DFT results

[RPBE] Ti₄IrCu₃ intermetallic (P4/mmm) (remark: without LO-TO splitting): highest Γ-point phonon frequency = 275 cm^-1
[MACE-MPA-0+D3(BJ) (machine-learned potential)] magnesium cadmium zinc oxide (MgCd₂ZnO₄) (P3m1) (remark: without LO-TO splitting): highest Γ-point phonon frequency = 561 cm^-1
[GGA-PBEsol] chalcopyrite copper gallium diselenide, -1% strain applied along the [110] axis (remark: without LO-TO splitting): highest Γ-point phonon frequency = 246 cm^-1; vs expt.: unstrained CuGaSe2 (I-42d): highest zone-centre phonon 257 cm⁻¹ (polarised infrared reflectivity)
[SevenNet-0 (machine-learned potential)] calcium zirconium ruthenium oxide (Ca₂ZrRuO₆) (Fm3̄m) (remark: without LO-TO splitting): highest Γ-point phonon frequency = 847 cm^-1
[PET-OMat-S (machine-learned potential)] ZrNb2 (Fd-3m) (remark: without LO-TO splitting): highest Γ-point phonon frequency = 283 cm^-1
[GGA-PBEsol] TiNbCN (P4/mmm) (remark: without LO-TO splitting): highest Γ-point phonon frequency = 610 cm^-1
[PET-OMat-S (machine-learned potential)] PbGe₃Se₄ (Cm) (remark: without LO-TO splitting): highest Γ-point phonon frequency = 184 cm^-1
[revPBE] rubidium indium zirconium oxide (RbInZr₂O₆) (I4̄2m), external pressure of 6 GPa (remark: without LO-TO splitting): highest Γ-point phonon frequency = 771 cm^-1
[r²SCAN] copper aluminum titanium oxide (CuAlTi₂O₆) (R3), -1.5% equibiaxial strain in (0001) (remark: without LO-TO splitting): highest Γ-point phonon frequency = 748 cm^-1
[GGA-PBEsol] BAlN₂ (C2) (remark: without LO-TO splitting): highest Γ-point phonon frequency = 1301 cm^-1
[LDA] TlSe-type thallium indium disulfide (remark: without LO-TO splitting): highest Γ-point phonon frequency = 336 cm^-1
[GFN1-xTB (tight binding)] SnSi₅C₆ (Cm) (remark: without LO-TO splitting): highest Γ-point phonon frequency = 841 cm^-1
[r²SCAN] wurtzite silicon carbide, -1.5% strain applied along the [0001] axis (remark: without LO-TO splitting): highest Γ-point phonon frequency = 872 cm^-1; vs expt.: unstrained SiC (3-layer polytype, F-43m): highest zone-centre phonon 795 cm⁻¹ (Raman)
[SevenNet-0 (machine-learned potential)] tin tungsten oxide (SnWO₅) (Amm2) (remark: without LO-TO splitting): highest Γ-point phonon frequency = 851 cm^-1
[SevenNet-0 (machine-learned potential)] CaOsO2Se (P4/mmm) (remark: without LO-TO splitting): highest Γ-point phonon frequency = 587 cm^-1
[PET-OMat-S (machine-learned potential)] iron boride (Fe₄B₃) (C2/c) (remark: without LO-TO splitting): highest Γ-point phonon frequency = 745 cm^-1
[Stillinger-Weber (force field)] Hg₃SSeTe (Imm2) (remark: without LO-TO splitting): highest Γ-point phonon frequency = 333 cm^-1
[rev-vdW-DF2] zinc tin oxide (ZnSnO₂) (P4/nmm) (remark: without LO-TO splitting): highest Γ-point phonon frequency = 561 cm^-1
[PET-OMat-S (machine-learned potential)] TaS2, sheet (remark: without LO-TO splitting): highest Γ-point phonon frequency = 365 cm^-1
[revPBE+D3(BJ)] beta-indium monoselenide (remark: without LO-TO splitting): highest Γ-point phonon frequency = 231 cm^-1; vs expt.: highest zone-centre phonon 226.7 cm⁻¹ (single crystal, Raman)
[PET-OMat-S (machine-learned potential)] cesium rubidium tin chloride (CsRbSnCl₆) (F4̄3m) (remark: without LO-TO splitting): highest Γ-point phonon frequency = 282 cm^-1
[PET-OMAD-S+D3(BJ) (machine-learned potential)] SnMg₂SiN₄ (I4̄) (remark: without LO-TO splitting): highest Γ-point phonon frequency = 773 cm^-1
[PET-OMat-S (machine-learned potential)] Li₄AsCl (R3̄m) (remark: without LO-TO splitting): highest Γ-point phonon frequency = 446 cm^-1
[rev-vdW-DF2] NiAl₂ intermetallic (P3̄m1), uniaxial [0001] strain of -2.4%, laterally clamped (remark: without LO-TO splitting): highest Γ-point phonon frequency = 376 cm^-1